Task: estimate the hybrid DFT (HSE06) result for the Mg(W) defect in β-tungsten trioxide in Pbcn, orthorhombic (substituted fraction x = 1/8) (remark: doubtful: the cell isn't fully relaxed).
Answer: theoretical widest gap near the Fermi level 1.491 eV, theoretical gap between filled and empty levels 1.491 eV, net spin moment of the cell 4 μB and largest spin moment on one atom 1.618 μB
Experimentally, undoped WO3 (P21/c) has a band gap of 2.7 eV (indirect).

Q: What does hybrid DFT (HSE06) give for the neutral As(Al) defect (site 3 of 5) in Al₇As₈In in Pmm2, orthorhombic (simulation box of 32 atoms) (remark: doubtful)?
A: The theoretical widest gap near the Fermi level is 0.327 eV.

Q: What does hybrid DFT (HSE06) give for the Zn(Cd) defect in wurtzite cadmium selenide (dopant: Zn, 4.17%)?
A: The theoretical widest gap near the Fermi level is 1.554 eV and the theoretical gap between filled and empty levels is 1.554 eV.
In experiments on undoped CdSe (P63mc), the band gap is 1.74 eV (300 K).

Q: What does hybrid DFT (HSE06) give for CdPb₅S₆ in P-3m1, trigonal?
A: The theoretical widest gap near the Fermi level is 0.976 eV and the theoretical gap between filled and empty levels is 0.976 eV.

Task: estimate the HSE12s result for Ba substituting for K in vacancy-ordered double perovskite K2TiCl6 in Fm-3m (1 in 8).
Answer: theoretical widest gap near the Fermi level 1.951 eV, net spin moment of the cell 1 μB and largest spin moment on one atom 0.225 μB

Q: What does hybrid DFT (HSE06) give for the F(O) defect (site 3 of 4) in BaHfO₆Sc₂ in Pmc2₁, orthorhombic (dopant: F, 4.17%)?
A: The theoretical widest gap near the Fermi level is 5.120 eV and the theoretical gap between filled and empty levels is 0.000 eV.

Task: estimate the DFT (LDA) result for the neutral Vac(O) defect (next to 3 Si) in GeO₄Si in Pmmm, orthorhombic (simulation box of 48 atoms).
Answer: theoretical widest gap near the Fermi level 1.976 eV and theoretical gap between filled and empty levels 1.976 eV

Q: What does DFT (PBEsol) give for silver hexafluorotantalate in P4₂/mcm, tetragonal?
A: The theoretical widest gap near the Fermi level is 3.328 eV and the theoretical gap between filled and empty levels is 3.328 eV.

Q: What does DFT (PBEsol) give for the neutral Teᵢ defect in Cd₅MgS₄Te₂ in Cm, monoclinic (simulation box of 36 atoms)?
A: The theoretical widest gap near the Fermi level is 0.727 eV and the theoretical gap between filled and empty levels is 0.727 eV.

Task: estimate the hybrid DFT (HSE06) result for the neutral Vac(P) defect (site 2 of 2) in Al₄AsNP₂ in Cm, monoclinic (simulation box of 32 atoms).
Answer: theoretical widest gap near the Fermi level 0.527 eV, theoretical gap between filled and empty levels 0.254 eV, net spin moment of the cell 1 μB and largest spin moment on one atom 0.121 μB

Q: What does BLYP+D3(BJ) give for Al substituting for In (next to 2 As and 2 P) in In2Ga5P6As in P1 (1 in 4)?
A: The theoretical widest gap near the Fermi level is 1.251 eV and the theoretical gap between filled and empty levels is 1.251 eV.

Q: What does HSE06+D3(BJ) give for CaAu2GeS2Se2 in C2?
A: The theoretical widest gap near the Fermi level is 1.446 eV and the theoretical gap between filled and empty levels is 1.446 eV.

Q: What does SCAN+rVV10 give for the Lu(Bi) defect in paraguanajuatite (bismuth selenide) (substituted fraction x = 1/14)?
A: The theoretical widest gap near the Fermi level is 0.652 eV and the theoretical gap between filled and empty levels is 0.652 eV.
Experimentally, undoped Bi2Se3 (tetradymite, R-3m) has a band gap of 0.27 eV (298 K).

Q: What does DFT (PBEsol) give for the Cu(Be) defect in BeS₃Zn₂ in Imm2, orthorhombic (substituted fraction x = 1/5)?
A: The theoretical widest gap near the Fermi level is 2.475 eV and the theoretical gap between filled and empty levels is 0.000 eV.

Q: What does hybrid DFT (HSE06) give for the neutral Cuᵢ defect in Cu₃FS₃Te in R3m, rhombohedral (simulation box of 32 atoms)?
A: The theoretical widest gap near the Fermi level is 0.287 eV and the theoretical gap between filled and empty levels is 0.000 eV.

Q: What does DD-r2SCANH give for the Cl(S) defect (site 2 of 3) in phosphorus pentasulfide in C2/c, monoclinic (substituted fraction x = 1/40)?
A: The theoretical widest gap near the Fermi level is 2.247 eV, the theoretical gap between filled and empty levels is 2.247 eV, the net spin moment of the cell is 1 μB and the largest spin moment on one atom is 0.234 μB.

Q: What does hybrid DFT (HSE06) give for the S(O) defect (4-fold site) in Ba₂LaO₆Ta in C2/m, monoclinic (dopant: S, 16.7%)?
A: The theoretical widest gap near the Fermi level is 4.021 eV and the theoretical gap between filled and empty levels is 4.021 eV.

Task: estimate the HSE06+D3(BJ) result for Hg3ZrSe2Cl6 in P21/c.
Answer: theoretical widest gap near the Fermi level 3.645 eV and theoretical gap between filled and empty levels 3.645 eV

Q: What does mBEEF give for Cd₄Mg₂Se₃Te₃ in Cm, monoclinic?
A: The theoretical widest gap near the Fermi level is 1.265 eV and the theoretical gap between filled and empty levels is 1.265 eV.

Task: estimate the SOGGA result for Sb substituting for Al (site 1 of 2) in rhombohedral Al4C3 in R-3m (1 in 28).
Answer: theoretical widest gap near the Fermi level 1.361 eV and theoretical gap between filled and empty levels 0.000 eV
In the lab, undoped Al4C3 (R-3m) shows a band gap of 2.3 eV (single crystal, optical absorption).

Task: estimate the DFT (PBEsol) result for InGa5Al2N8 in P-4m2.
Answer: theoretical widest gap near the Fermi level 1.795 eV and theoretical gap between filled and empty levels 1.795 eV

Task: estimate the DD-r2SCANH result for Hg₂MgSe₅Zn₂ in I-4m2, tetragonal.
Answer: theoretical widest gap near the Fermi level 1.629 eV and theoretical gap between filled and empty levels 1.629 eV

Q: What does DFT (r2SCAN) give for the Co(Hf) defect in orthorhombic-II hafnium oxide (dopant: Co, 12.5%) (remark: doubtful: the cells may be in different spin or electronic states, so their differences needn't come from the stated change)?
A: The theoretical widest gap near the Fermi level is 2.601 eV and the theoretical gap between filled and empty levels is 0.453 eV.
When undoped HfO2 (phase not stated) is measured, the band gap is 6.0 eV.

Task: estimate the DSH result for magnesium cyanamide in R-3m, rhombohedral.
Answer: theoretical widest gap near the Fermi level 6.709 eV and theoretical gap between filled and empty levels 6.709 eV

Q: What does hybrid DFT (HSE06) give for BaCs₂I₄ in C2/m, monoclinic?
A: The theoretical widest gap near the Fermi level is 4.429 eV and the theoretical gap between filled and empty levels is 4.429 eV.

Task: estimate the r2SCAN+rVV10 result for the Fe(Nb) defect in La₂NbO₅ in I4/m, tetragonal (substituted fraction x = 1/4).
Answer: theoretical widest gap near the Fermi level 1.840 eV and theoretical gap between filled and empty levels 1.840 eV

Task: estimate the hybrid DFT (HSE06) result for Sn3Ge5Se5Te3 in Cm.
Answer: theoretical widest gap near the Fermi level 0.967 eV and theoretical gap between filled and empty levels 0.967 eV

Task: estimate the DD-RSH-CAM result for Cl substituting for F in LuF3 in Pm-3m (1 in 24).
Answer: theoretical widest gap near the Fermi level 11.03 eV and theoretical gap between filled and empty levels 11.03 eV

Task: estimate the sX-LDA result for Ti substituting for Te (site 5 of 5) in In7Te10 in R32 (1 in 20).
Answer: theoretical widest gap near the Fermi level 0.684 eV and theoretical gap between filled and empty levels 0.684 eV

Q: What does HISS give for Zn substituting for Mg in Ca3MgO4 in Pmmm (1 in 4)?
A: The theoretical widest gap near the Fermi level is 6.216 eV and the theoretical gap between filled and empty levels is 6.216 eV.

Q: What does hybrid DFT (HSE06) give for the Pd(Cu) defect in a sheet of Cl₆Cu₂Sn (substituted fraction x = 1/8) (remark: doubtful)?
A: The theoretical widest gap near the Fermi level is 1.639 eV.

Task: estimate the DFT (PBEsol) result for the I(Se) defect (site 3 of 4) in MgS₄Se₄Zn₇ in P3m1, trigonal (dopant: I, 25%).
Answer: theoretical widest gap near the Fermi level 0.885 eV and theoretical gap between filled and empty levels 0.000 eV